Simulation summary

Q: What does r2SCAN give for B2 CoAl?
A: The electrical resistivity at 300 K is 3 μΩ-cm.
When it is measured, the resistivity is 16.6 μΩ cm.

Task: estimate the PBEsol result for tetragonal Ag1 Ti2 (space group #139) (+3% biaxial strain in the (001) plane, other dimensions held).
Answer: electrical resistivity at 300 K 24 μΩ-cm

Q: What does PBEsol give for rhombohedral In2 Li3 (space group #166) (+4.5% shear strain between [1-100] and [0001])?
A: The electrical resistivity at 300 K is 12 μΩ-cm.

Q: What does PBEsol give for AlB2-type ScB$_2$?
A: The electrical resistivity at 300 K is 8 μΩ-cm.
Measurements on ScB2 (P6/mmm) find a resistivity of 55 μΩ cm.

Q: What does r2SCAN give for body-centered cubic Rb (+2.4% biaxial strain in the (111) plane, other dimensions held)?
A: The electrical resistivity at 300 K is 7 μΩ-cm.
Measurements on unstrained Rb (bcc, Im-3m) find a resistivity of 12.5 μΩ cm (293 K).

Task: estimate the r2SCAN result for delta-TiN.
Answer: electrical resistivity at 300 K 17 μΩ-cm
In the lab, it shows a resistivity of 21.7 μΩ cm (bulk).

Task: estimate the r2SCAN result for rock-salt ZrN (space group #225).
Answer: electrical resistivity at 300 K 15 μΩ-cm
When ZrN (Fm-3m) is measured, the resistivity is 21 μΩ cm (fcc).

Q: What does PBEsol give for Ni3In2S2 (space group R-3m)?
A: The electrical resistivity at 300 K is 32 μΩ-cm.

Q: What does PBEsol give for cubic Al1 Cu1 Ti1 W1 (space group #216)?
A: The electrical resistivity at 300 K is 64 μΩ-cm.

Q: What does PBEsol give for cubic Na (space group #229)?
A: The electrical resistivity at 300 K is 4 μΩ-cm.
As measured, it has a resistivity of 4.2 μΩ cm (bcc, 273 K).

Q: What does PBEsol give for fluorite-type PtGa2 (space group Fm-3m) (on the lattice of AuGa2) (remark: doubtful)?
A: The electrical resistivity at 300 K is 16 μΩ-cm.
Measurements on unstrained PtGa2 (Fm-3m) find a resistivity of 19.05 μΩ cm (single crystal, 293 K, four-probe).

Q: What does PBEsol give for γ-ZrH (space group P42/mmc) (+0.75% shear strain between [001] and [100])?
A: The electrical resistivity at 300 K is 26 μΩ-cm.

Task: estimate the r2SCAN result for SnCu2Sb (space group P-6m2).
Answer: electrical resistivity at 300 K 10 μΩ-cm

Task: estimate the PBEsol result for HfZrC2 (space group I41/amd).
Answer: electrical resistivity at 300 K 15 μΩ-cm

Q: What does PBEsol give for NiAs-type SnCu (at 6 GPa)?
A: The electrical resistivity at 300 K is 5 μΩ-cm.

Task: estimate the PBEsol result for CsCl-type TaMo (on the lattice of WMo).
Answer: electrical resistivity at 300 K 3 μΩ-cm

Task: estimate the PBEsol result for RhAl (space group P63/mmc).
Answer: electrical resistivity at 300 K 9 μΩ-cm

Task: estimate the PBEsol result for B2 LuAu (space group #221) (+1.5% biaxial strain in the (001) plane).
Answer: electrical resistivity at 300 K 19 μΩ-cm

Task: estimate the PBEsol result for NbZn2 (space group Fd-3m).
Answer: electrical resistivity at 300 K 21 μΩ-cm

Q: What does PBEsol give for tetragonal C1 Hf1 N1 Ti1 (space group #123)?
A: The electrical resistivity at 300 K is 15 μΩ-cm.

Q: What does r2SCAN give for B2 MgSc?
A: The electrical resistivity at 300 K is 22 μΩ-cm.

Task: estimate the PBEsol result for AlB2-type YB$_2$ (-1.5% biaxial strain in the (10-10) plane).
Answer: electrical resistivity at 300 K 12 μΩ-cm
In the lab, unstrained YB2 (P6/mmm) shows a resistivity of 39 μΩ cm (300 K).

Q: What does r2SCAN give for Ta2MoCN2 (space group Amm2)?
A: The electrical resistivity at 300 K is 16 μΩ-cm.

Task: estimate the PBEsol result for cubic TaC (remark: doubtful).
Answer: electrical resistivity at 300 K 15 μΩ-cm
Experiment gives it a resistivity of 30 μΩ cm (fcc, pyrolytic deposit).

Q: What does PBEsol give for Al (space group Fm-3m) (-1.5% biaxial strain in the (001) plane) (remark: doubtful: the k-mesh, or the interpolation on it, may be too coarse)?
A: The electrical resistivity at 300 K is 2 μΩ-cm.
Measurements on unstrained Al (Fm-3m) find a resistivity of 2.82 μΩ cm (300 K).

Q: What does r2SCAN give for fluorite-type LuH$_2$?
A: The electrical resistivity at 300 K is 14 μΩ-cm.
When it is measured, the resistivity is 9.3 μΩ cm (cubic fluorite, 295 K, four-probe resistivity).

Q: What does PBEsol give for tetragonal C3 Hf2 Nb2 (space group #139)?
A: The electrical resistivity at 300 K is 50 μΩ-cm.

Q: What does r2SCAN give for cubic TiC?
A: The electrical resistivity at 300 K is 12 μΩ-cm.
Measurements on it find a resistivity of 60 μΩ cm (face centered cubic, 293 K).

Q: What does PBEsol give for rhombohedral N1 V1 W1 (space group #160)?
A: The electrical resistivity at 300 K is 27 μΩ-cm.

Task: estimate the r2SCAN result for NiSi2 (space group Fm-3m) (at 6 GPa).
Answer: electrical resistivity at 300 K 11 μΩ-cm
Measurements on NiSi2 (Fm-3m) at ambient pressure find a resistivity of 50 μΩ cm (approximate value, silicide formed at 750 C).

Task: estimate the PBEsol result for hexagonal In2 Sr1 (space group #194) (remark: doubtful).
Answer: electrical resistivity at 300 K 34 μΩ-cm

Q: What does PBEsol give for trigonal C1 Mo1 W1 (space group #156) (on the lattice of HfMoC)?
A: The electrical resistivity at 300 K is 21 μΩ-cm.